Volume: theory against experiment

C6H13Cl3CoN2 (P21). Calculations give 9.95 Å³/atom with r2SCAN+rVV10. Measurements give 10.27 Å³/atom (293 K, diffraction).

C2HAgN4O2 (P21/c). Calculations give 10.87 Å³/atom with r2SCAN+rVV10. In the lab it is 11.75 Å³/atom (296 K, diffraction).

cryolite-type Na3NiF6. Calculations give 11.86 Å³/atom with r2SCAN+U, 12.69 Å³/atom with PBE+U, 11.85 Å³/atom with r2SCAN meta-GGA and 11.81 Å³/atom with r2SCAN+rVV10. Measurements give 12.11 Å³/atom (diffraction).

Ho2Au5F21 (P-1). Calculations give 14.78 Å³/atom with r2SCAN meta-GGA. In the lab it is 15.14 Å³/atom (diffraction).